Calculated properties

We ran HSE12s on the (100) surface plane of titanium silicide Ti2Si (space group I4/mcm) (t_film = 15.2 Å) and found that its calculated band gap E_g is 0.00 eV. We ran HISS on GaO (space group Immm) and found that its calculated band gap E_g is 3.76 eV. We ran DFT-HSE06 on a thin (110)-oriented layer of MgSbSe2Br (slab thickness of about 11 Å, surface indexed in the ordered cell) and found that its calculated band gap E_g is 2.29 eV. We ran DFT-r2SCAN on the (100) surface plane of Sc5Co intermetallic (space group C2/m) (t_film = 15.2 Å) and found that its calculated band gap E_g is 0.00 eV. We ran HISS on Ba2SrAg intermetallic (space group R3m) and found that its calculated band gap E_g is 0.00 eV. As measured, ZnIn2Se4 (I-4) has a band gap of 1.82 eV. When the zinc indium selenide ZnIn2Se4 (space group P3m1) is calculated with r2SCAN+D3(BJ), the calculated band gap E_g is 0.32 eV. We ran HSE06+D3 on a 2D form of SiSbSe3 (space group R-3) (layer count 2) and found that its calculated band gap E_g is 1.45 eV. When Sc5GeSe2S3 (space group C2/m) is calculated with DFT-HSE06, the calculated band gap E_g is 0.00 eV. When MnCo2PdNi4 intermetallic (space group P-4m2) is calculated with PBEsol+DMFT, the calculated band gap E_g is 0.00 eV. When a thin (11-20)-oriented layer of BaCu2Al intermetallic (≈13-Å-thick layer with the outermost Ba substituted by Ca, indices in the ordered crystal's lattice basis) is calculated with DFT-HSE06, the calculated band gap E_g is 0.00 eV. When the (100) surface plane of ordered Zr0.75Ti0.25N (space group I4/mmm) (t_film = 4.5 Å) is calculated with DFT-r2SCAN, the calculated band gap E_g is 0.00 eV. When the (111) surface plane of CuSn2 intermetallic (space group Fm-3m) (t_film = 7.4 Å) is calculated with HSEsol, the calculated band gap E_g is 0.00 eV. We ran rev-vdW-DF2 on the titanium iron ruthenium silicide Ti3Fe5RuSi3 (space group Imm2) and found that its calculated band gap E_g is 0.29 eV. In the lab, PbO (phase not stated) shows a band gap of 1.9 eV (298 K). We ran DFT (LDA) on the lead oxide PbO (space group P6_3mc) and found that its calculated band gap E_g is 1.50 eV. When Ge2TeS6 (space group C2/m) is calculated with r2SCAN+rVV10 (remark: doubtful: the gap is so narrow that the bands may be crossed or inverted), the calculated band gap E_g is 0.12 eV. When the (110) surface plane of cesium potassium iridium fluoride Cs2KIrF6 (space group Fm-3m) (t_film = 9.6 Å) is calculated with DFT-HSE06, the calculated band gap E_g is 3.45 eV. We ran HSE12s on the (0001) surface plane of Ta2Mo3 intermetallic (space group R-3m) (t_film = 13.9 Å) and found that its calculated band gap E_g is 0.00 eV. We ran DFT-HSE06 on the (11-20) surface plane of CoNiCu2 intermetallic (space group P-6m2) (t_film = 6.2 Å) and found that its calculated band gap E_g is 0.00 eV. We ran TASK on the (110) surface plane of PdZn5 intermetallic (space group Amm2) (t_film = 7.0 Å) and found that its calculated band gap E_g is 0.00 eV. When the (10-10) surface plane of Fe2Rh3Cu intermetallic (space group P-3m1) (t_film = 10.8 Å) is calculated with DFT-HSE06, the calculated band gap E_g is 0.00 eV. We ran SG4 on the (100) surface plane of indium gallium arsenide InGa2As3 (space group C2) (t_film = 6.1 Å) and found that its calculated band gap E_g is 0.37 eV. When Ga4P3Bi (space group P-43m) is calculated with DFT-HSE06, the calculated band gap E_g is 0.66 eV. We ran DFT-HSE06 on the (100) surface plane of yttrium cobalt silicide YCo2Si2 (space group I4/mmm) (t_film = 5.7 Å) and found that its calculated band gap E_g is 0.00 eV. In experiments on CdI2 (phase not stated), the band gap is 3.1 eV (bulk). We ran HSE06+D3 on the cadmium iodide CdI2 (space group R-3m) and found that its calculated band gap E_g is 3.34 eV.